{"compound": "face-centered cubic Co", "method": "GGA-PBE", "bulk modulus K [GPa]": 226, "observed": "bulk modulus = 187 GPa (fcc)"}
{"compound": "CsRbSnI6", "space_group": "F-43m", "method": "PBE+D3(BJ)", "bulk modulus K [GPa]": 13}
{"compound": "In3P2As", "space_group": "P3m1", "method": "MACE-MPA-0 (machine-learned potential)", "bulk modulus K [GPa]": 63}
{"compound": "ZrTa", "space_group": "P-3m1", "method": "EAM (force field)", "remark": "doubtful: it relaxed to a cell whose proportions differ from the given one's by over 8%", "bulk modulus K [GPa]": 111}
{"compound": "CuAuSn8", "space_group": "C222", "method": "SevenNet-0 (machine-learned potential)", "bulk modulus K [GPa]": 48}
{"compound": "ZnSn2PbO4", "space_group": "I4mm", "method": "SevenNet-l3i5 (machine-learned potential)", "bulk modulus K [GPa]": 36}
{"compound": "MoPb2", "space_group": "P6222", "method": "r²SCAN", "bulk modulus K [GPa]": 100}
{"compound": "zincite (ZnO)", "method": "GGA-PBEsol", "bulk modulus K [GPa]": 145, "observed": "bulk modulus = 144.7 GPa (optical interferometry)"}
{"compound": "MgCd2Hg3S6", "space_group": "P3m1", "method": "SevenNet-l3i5 (machine-learned potential)", "bulk modulus K [GPa]": 50}
{"compound": "MgAg3", "space_group": "Pm-3m", "system": "on the lattice of MgPd3", "method": "CHGNet 0.3.0 (machine-learned potential)", "bulk modulus K [GPa]": 153}
{"compound": "ordered Ge2.5Si0.5N4", "space_group": "I-4", "method": "GGA-PBEsol", "bulk modulus K [GPa]": 205}
{"compound": "zincblende Sn0.5Ge0.5", "method": "MACE-MPA-0 (machine-learned potential)", "bulk modulus K [GPa]": 52}
{"compound": "NaCl-type SnSe", "method": "PET-OMAD-S (machine-learned potential)", "bulk modulus K [GPa]": 57, "observed": "SnSe (GeS-type orthorhombic (Phase I), Pnma): bulk modulus = 39.8 GPa (powder, 300 K, EOS fit to synchrotron XRD P-V data)"}
{"compound": "TaNb2CN2", "space_group": "P-6m2", "method": "GGA-PBEsol", "bulk modulus K [GPa]": 326}
{"compound": "NbCu5", "space_group": "P6322", "method": "PET-MAD-S 1.6 (machine-learned potential)", "bulk modulus K [GPa]": 155}
{"compound": "GeAlAsSe", "space_group": "P4/mmm", "method": "PET-OMat-S (machine-learned potential)", "bulk modulus K [GPa]": 71}